We ran DFT-r2SCAN on YMn2Si2 (I4/mmm) (remark: doubtful; without LO-TO splitting) and found that its highest Γ-point phonon frequency is 370 cm^-1. When ScAgPb (F-43m) is calculated with DFT-r2SCAN (remark: without LO-TO splitting), the highest Γ-point phonon frequency is 184 cm^-1. We ran DFT-PBEsol on Hf4CN2 (I-4m2) (remark: without LO-TO splitting) and found that its highest Γ-point phonon frequency is 590 cm^-1. We ran DFT-r2SCAN on Cd₃Zr₂ (P4/nmm, No. 129) (remark: without LO-TO splitting) and found that its highest Γ-point phonon frequency is 193 cm^-1. We ran DFT-PBEsol on 2H-AgAlO₂ (-1% biaxial strain in the (0001) plane) (remark: without LO-TO splitting) and found that its highest Γ-point phonon frequency is 795 cm^-1. Experiment gives unstrained AgAlO2 (3-layer polytype, R-3m) a highest zone-centre phonon of 711 cm⁻¹ (powder, Raman). We ran DFT-PBEsol on Pb₃S₄Sr (R-3m, No. 166) (remark: without LO-TO splitting) and found that its highest Γ-point phonon frequency is 245 cm^-1. We ran r2SCAN+D3(BJ) on F₂O₆P₂Te (P-3, No. 147) (-1% biaxial strain in the (0001) plane) (remark: without LO-TO splitting) and found that its highest Γ-point phonon frequency is 1071 cm^-1. We ran SevenNet-l3i5 (machine-learned potential) on HfScY (I4mm, No. 107) (remark: without LO-TO splitting) and found that its highest Γ-point phonon frequency is 163 cm^-1. We ran DFT-r2SCAN on As₂NbP₂Ta (Cm, No. 8) (remark: without LO-TO splitting) and found that its highest Γ-point phonon frequency is 374 cm^-1. When FeOPdTe (P4/nmm, No. 129) (at 1.5 GPa) is calculated with DFT-PBEsol (remark: without LO-TO splitting), the highest Γ-point phonon frequency is 571 cm^-1. We ran DFT-r2SCAN on Pb₃S₂Se₃Sn₂ (R3m, No. 160) (remark: without LO-TO splitting) and found that its highest Γ-point phonon frequency is 222 cm^-1. When C₂CaN₂Se₂ (C2/c, No. 15) (+2.4% uniaxial strain along [010]) is calculated with PET-OMat-S (machine-learned potential) (remark: without LO-TO splitting), the highest Γ-point phonon frequency is 2058 cm^-1. We ran DFT-PBEsol on Cd₂N₄SiSn (I-4, No. 82) (remark: without LO-TO splitting) and found that its highest Γ-point phonon frequency is 788 cm^-1. When ordered Mg₀.₄Cd₀.₆Se (I-4m2, No. 119) (+0.5% biaxial strain in the (001) plane) is calculated with DFT-PBEsol (remark: without LO-TO splitting), the highest Γ-point phonon frequency is 307 cm^-1. We ran PET-OMat-S+D3(BJ) (machine-learned potential) on InSSiTe₂ (C2, No. 5) (at 2 GPa) (remark: without LO-TO splitting) and found that its highest Γ-point phonon frequency is 536 cm^-1. When BiCa₂OSbSr₂ (I4mm, No. 107) (-2% uniaxial strain along [001]) is calculated with DFT-PBEsol (remark: without LO-TO splitting), the highest Γ-point phonon frequency is 293 cm^-1. When GaKSSe (R3m, No. 160) (on the lattice of TlGaSSe) is calculated with r2SCAN+D3(BJ) (remark: without LO-TO splitting), the highest Γ-point phonon frequency is 288 cm^-1. When VPd3 (Pm-3m) (+2.25% uniaxial strain along [111], other dimensions held) is calculated with HISS (remark: not the ground state; doubtful; without LO-TO splitting), the highest Γ-point phonon frequency is 196 cm^-1. We ran DFT-HSE06 on Hf3SiO8 (I-42m) (on the lattice of Hf3GeO8) (remark: without LO-TO splitting) and found that its highest Γ-point phonon frequency is 837 cm^-1. We ran DFT-PBEsol on Ag2VPO6 (C2/m) (at 6 GPa) (remark: without LO-TO splitting) and found that its highest Γ-point phonon frequency is 1061 cm^-1. We ran DFT-r2SCAN on C₃Ge₂Si₃ (P3m1, No. 156) (+3% shear strain between [11-20] and [1-100]) (remark: without LO-TO splitting) and found that its highest Γ-point phonon frequency is 810 cm^-1. When LuSe₄Ta (P2/c, No. 13) is calculated with PET-OMat-S (machine-learned potential) (remark: without LO-TO splitting), the highest Γ-point phonon frequency is 257 cm^-1. When CsKLi₄Rb₂Te₄ (I4mm, No. 107) (+1.5% biaxial strain in the (001) plane) is calculated with DFT-PBEsol (remark: without LO-TO splitting), the highest Γ-point phonon frequency is 313 cm^-1. When Ag₂F₆Pt (R-3, No. 148) is calculated with PET-MAD-S 1.6 (machine-learned potential) (remark: without LO-TO splitting), the highest Γ-point phonon frequency is 578 cm^-1.